DFT results

* In5Ga3P8 (C2): DFT (PBEsol) calculated bandgap 0.27 eV
* orthorhombic ordered Hg0.25Zn0.75Te (Amm2), -2% uniaxial deformation along [010]: DFT (PBEsol) calculated bandgap 0.56 eV
* rock-salt lithium bromide (Fm-3m): DFT (PBEsol) calculated bandgap 4.74 eV; vs observed: band gap = 7.95 eV (NaCl structure)
* pyrargyrite silver orthothioantimonite, (0001)-plane biaxial strain: +2.4%, cell clamped out of plane: DFT-LDA calculated bandgap 0.47 eV; vs observed: unstrained Ag3SbS3 (pyrargyrite, R3c): band gap = 1.8 eV
* Co2Si (Pnma), spins alternating (010) planes: DFT (PBE) calculated bandgap 0.00 eV; vs observed: Co2Si (Pnma): band gap = 0 eV (metallic, no gap)
* TiMo3Ru4 (Cmmm): BLYP calculated bandgap 0.00 eV
* monoclinic lithium metatitanate: WC calculated bandgap 3.07 eV
* monoclinic ordered PtGe0.125Si0.875 (Cm), +0.5% (010) biaxial strain: DFT (PBE) calculated bandgap 0.00 eV
* Na3Ag2Cl5 (C2/m), +0.75% uniaxial strain along [001]: PBE+D3 calculated bandgap 2.48 eV
* orthorhombic ordered MgZnSi0.5Ge0.5O4 (Imm2): DFT (PBEsol) calculated bandgap 2.43 eV
* trigonal lithium metaniobate, +2.4% uniaxial deformation along [11-20]: DFT-LDA calculated bandgap 3.32 eV; vs observed: unstrained LiNbO3 (R3c): band gap = 4.0 eV (approximate)
* AlHO2, isolated sheet: PW91 (remark: doubtful) calculated bandgap 3.85 eV
* triclinic ordered Ge0.5Si0.5SSe (P1), ordered, space group P1, 58% unlike pairs: r2SCAN meta-GGA calculated bandgap 2.14 eV
* trigonal NiBr2 (nickelous bromide) (P-3m1), pressurized to 3 GPa: DFT (PBE) calculated bandgap 0.53 eV; vs observed: NiBr2 (R-3m) at ambient pressure: band gap = 3.5 eV (single crystal, 100 K, photoconductivity)
* rhombohedral PbHgSeTe (R3m): HSEsol calculated bandgap 0.58 eV
* Mg4CdZnO6 (P-3m1): HSE06@PBE calculated bandgap 3.94 eV
* trigonal BaAlGeH (P3m1), under uniaxial strain of -2.25% in the [0001] direction, other dimensions fixed: DFT-LDA calculated bandgap 0.61 eV
* rock-salt calcium monosulfide (Fm-3m), -0.75% (001) biaxial strain: DFT (PBE) calculated bandgap 2.34 eV; vs observed: unstrained CaS (Fm-3m): band gap = 4.4 eV (indirect)
* hexagonal BaMnO3 (barium manganese trioxide) (P6_3mc), +0.75% (0001) biaxial strain: DFT (PBEsol) (remark: doubtful: the gap is so narrow that the bands may be crossed or inverted) calculated bandgap 0.03 eV
* MoSSe, isolated sheet: DFT (PBEsol) calculated bandgap 1.69 eV
* trigonal GeY2Sb2Te7 (P3m1): HSE06@PBE calculated bandgap 0.77 eV
* orthorhombic PtPdSi2 (Pmn2_1), under uniaxial strain of +2.4% in the [100] direction, other dimensions fixed: r2SCAN meta-GGA calculated bandgap 0.00 eV
* orthorhombic PbTiO3 (lead(II) titanate) (Amm2), +0.75% (001) biaxial strain: DFT-LDA calculated bandgap 2.14 eV
* tetragonal ordered Hg0.8Mg0.2Se0.2Te0.8 (I-4), -1.5% uniaxial deformation along [110]: DFT (PBE) calculated bandgap 0.00 eV